Crystal & Symmetry & Case & experiment & Theory & Remark & Calculated band gap [eV] \\
\hline
tetragonal MgHfPd2 & No. 123 & - & - & HSEsol & - & 0.00 \\
trigonal Ge6SSeTe4 & No. 156 & - & - & LC-ωPBE & - & 3.77 \\
orthorhombic K2Pd3Te4 & No. 69 & - & - & hybrid DFT (HSE06) & - & 0.83 \\
cubic Fe2NiSn & No. 216 & - & - & hybrid DFT (HSE06) & - & 0.00 \\
tetragonal LaAsO4 & No. 141 & in the unit cell of LaVO4 & - & PBEsol0 & - & 6.72 \\
tetragonal Au3Cu & No. 139 & -1.2% biaxial strain parallel to (100) & unstrained Au3Cu (ordered L1_2, Pm-3m): band gap = 0 eV (metallic, no gap) & DFT-PBEsol & - & 0.00 \\
trigonal Hf4Ga2CN & No. 164 & - & - & HSE12s & - & 0.00 \\
HfZr2MoN4 & P-6m2 & - & - & hybrid DFT (HSE06) & - & 0.00 \\
Sc2FeRuIn2 & Amm2 & +3.6% uniaxial strain along [100], other dimensions held & - & N12-SX & doubtful: the k-points may have missed a band edge, or a crossing of bands & 0.72 \\
chalcopyrite CuGaSe2 & - & ε_[100] = -1.6%, uniaxial & unstrained CuGaSe2 (I-42d): band gap = 1.7 eV (experimental value quoted from Samanta) & DFT (r2SCAN) & - & 0.59 \\
cubic AlSb & No. 216 & under 2 GPa pressure & AlSb (F-43m) at ambient pressure: band gap = 1.6 eV & DD-RSH-CAM & - & 1.66 \\
monoclinic La2GaSbTe6 & No. 8 & in the unit cell of La2InSbTe6 & - & optB86b-vdW & doubtful: the gap is so narrow that the bands may be crossed or inverted & 0.14 \\
orthorhombic YLu2TaO7 & No. 63 & - & - & DD-r2SCANH & - & 5.92 \\
NbO & P-6m2 & - & NbO (NaCl type, Pm-3m): band gap = 0 eV (a metal, no gap) & OFR2 & - & 0.00 \\
stibnite-type Bi2S3 & - & - & band gap = 1.3 eV (direct) & DFT (LDA) & - & 1.25 \\
AuGaSe2O8 & C2/m & - & - & hybrid DFT (HSE06) & - & 2.87 \\
rhombohedral Ba2AuN & No. 160 & - & - & r2SCAN+rVV10 & - & 1.00 \\
tetragonal Zr5VAu2 & No. 115 & - & - & hybrid DFT (HSE06) & not the ground state & 0.00 \\
monoclinic Pb5HgTe6 & No. 12 & - & - & SCAN+rVV10 & - & 0.00 \\
tetragonal Na2TlNbO4 & No. 121 & -3% biaxial strain parallel to (001) & - & DFT (LDA) & - & 3.23 \\
tetragonal MgZn2Se3 & No. 119 & -1% biaxial strain parallel to (001) & - & hybrid DFT (HSE06) & - & 2.77 \\
ScCoC2 & P4/nmm & - & - & OFR2 & - & 0.00 \\
monoclinic MgAgInGa & No. 8 & - & - & DFT (r2SCAN) & - & 0.00 \\
rhombohedral Ir3Cu & No. 166 & - & - & MVS & - & 0.00 \\